Calculated properties

ScIn2GaO6 in R3, +1% biaxial strain in the (0001) plane by DFT-PBE → electron effective mass 0.26 m₀
orthorhombic Fe2TiHfH2 in Amm2, orthorhombic, (001) plane strained biaxially by -1.6% by DFT-PBE (remark: doubtful) → largest single-site spin moment (m_max) 0.266 μB
trigonal MoW2S6 in P3m1, trigonal, (0001) plane strained biaxially by +3% by r²SCAN+D3(BJ) → calculated minimum vertical band gap 1.271 eV
monoclinic Bi2Zn3S2Cl8 in C2/m, monoclinic, (001) plane strained biaxially by -1.5% by HSE06@PBE (remark: doubtful: the step to a band edge, which was taken from another method's bands, may not hold here) → calculated E_gap 3.8 eV
trigonal TiSiC2 in P3m1, trigonal by DFT-PBEsol → calculated E_gap 0.8 eV
monoclinic NiPt7Ge3Si5 in Pm, monoclinic, (001) plane strained biaxially by -2.4% by MACE-MPA-0 (machine-learned potential) → E_strained − E_unstrained 13.09 meV atom⁻¹, mean biaxial stress (tension positive) -5.769 GPa
monoclinic B4PAsSb2 in Cm, monoclinic by DFT-PBEsol → atomic volume 15 Å³/atom
monoclinic Ga5InAs6 in Cm, monoclinic by HSE06@PBE → calculated E_gap 0.9 eV
cubic FeTi in Pm-3m, cubic, (001) plane strained biaxially by +3.6% by EAM (force field) → atomic volume 14 Å³/atom; vs measured: unstrained FeTi (Pm-3m): volume 13.18 Å³/atom (diffraction)
monoclinic WNbS4 in Cm, monoclinic, (100) plane strained biaxially by +1.2% by GFN1-xTB (tight binding) → N(E) within ~0.2 eV of E_F 0.760 states/eV per atom, E_strained − E_unstrained 2.966 meV atom⁻¹, mean biaxial stress (tension positive) 2.127 GPa
monoclinic MgPd2Sr2 in C2/c, monoclinic by MACE-MPA-0 (machine-learned potential) → bulk modulus 39 GPa
orthorhombic SnZrMg14 in Amm2, orthorhombic by DFT-PBE → atomic volume 23 Å³/atom
monoclinic AlGa2YAs4 in Pm, monoclinic by AM05 (remark: doubtful: the gap is so narrow that the bands may be inverted) → hole eff. mass (directional harmonic avg.) 0.857 m₀
cubic perovskite AgNiF3 by DFT-PBEsol (remark: doubtful) → N(E) within ~0.2 eV of E_F 0.364 states/eV per atom, Voigt–Reuss–Hill shear modulus 26.40 GPa, E_VRH 73.32 GPa, C11 169.8 GPa, C12 79.54 GPa, C44 18.15 GPa
tetragonal FeSr2O2Br2 in I4/mmm, tetragonal by PBE+D3(BJ) → theoretical density 5.158 g/cm3, ⟨d_NN⟩ 2.463 Å, lattice parameter along the a axis 4.058 Å, unit cell dimension c 16.53 Å, average of the 4 shortest interatomic distances from the Fe site 2.029 Å
LiV3Se6 in P-3m1 by DFT-PBE → N(E) within ~0.2 eV of E_F 0.551 states/eV per atom, spin polarization around the Fermi energy -2.19 %, largest single-site spin moment (m_max) 0.974 μB
cubic perovskite STO by DFT-PBE (remark: without LO-TO splitting) → highest optical phonon frequency at Γ 504 cm-1; vs measured: highest zone-centre phonon 546 cm⁻¹ (cubic perovskite, earlier experimental reports)
hexagonal Li3Sb in P63/mmc, at 1.5 GPa by GW (G₀W₀@PBE) → calculated E_gap 1.0 eV; vs measured: Li3Sb (hexagonal, P63/mmc): band gap 1.0 eV (n-type photocathode)
Cd5Mg3S7Se in R3m by PET-MAD-S 1.6 (machine-learned potential) → bulk modulus 58 GPa
trigonal SnSi11 in P3m1, trigonal by r²SCAN+SOC → atomic volume 21 Å³/atom
rhombohedral silver metaphosphate in R3m, rhombohedral by DFT-PBEsol → electron effective mass 0.42 m₀
orthorhombic Ni6PtFe in Pmm2, orthorhombic, (001) plane strained biaxially by +1.5% by PET-OMat-S (machine-learned potential) → E_strained − E_unstrained 5.127 meV atom⁻¹, mean biaxial stress (tension positive) 4.643 GPa
MoReS4, sheet, +1.5% biaxial strain in its plane by DFT-PBE → N(E) within ~0.2 eV of E_F 0.592 states/eV per atom, E_strained − E_unstrained 3.444 meV atom⁻¹, mean in-plane stress (σ_xx + σ_yy)/2 (negative in compression) 1.044 N/m
NaLi2VF6 in P21/c by PBE+U → largest single-site spin moment (m_max) 1.900 μB
BN in P-6m2 by rVV10 → atomic volume 9 Å³/atom; vs measured: BN (F-43m): volume 5.91 Å³/atom (diffraction)
tetragonal Pb4C3Ge in P-4m2, tetragonal by DFT-PBEsol → heat of formation 1.3 eV atom⁻¹
orthorhombic barium monosilicide in Cmcm, orthorhombic by LDA+SOC → N(E) within ~0.2 eV of E_F 0.348 states/eV per atom, average v_F 2.912 10⁵ m/s
HfZrO3S in Pmm2 by MACE-MPA-0+D3(BJ) (machine-learned potential) → lowest optical phonon frequency at Γ (imaginary shown as negative) 77.92 cm-1
CrAgP2Se6, 2D sheet, +3.6% in-plane uniaxial strain perpendicular to the shortest lattice vector by DFT-r2SCAN → ionization potential (IP) 5.6 eV
Ti2Si3C5 in P3m1, +1% uniaxial strain along [0001] by DFT-PBEsol → atomic volume 11 Å³/atom
SrCaHf2O6 in P4/mmm, at 12 GPa by MACE-MPA-0 (machine-learned potential) → atomic volume 13 Å³/atom
Mo6C5 in C2/m by SevenNet-0 (machine-learned potential) → lowest optical phonon frequency at Γ (imaginary shown as negative) -29.95 cm-1